Computed values

Crystal & Symmetry & Case & Theory & Theoretical electronic band gap [eV] & experiment \\
\hline
PtTe & R$\bar{3}$m, No. 166 & free-standing 2D crystal, 3 ML & PBE+SOC & 0.00 & bulk PtTe (R-3m): band gap = 0 eV (a metal, no gap) \\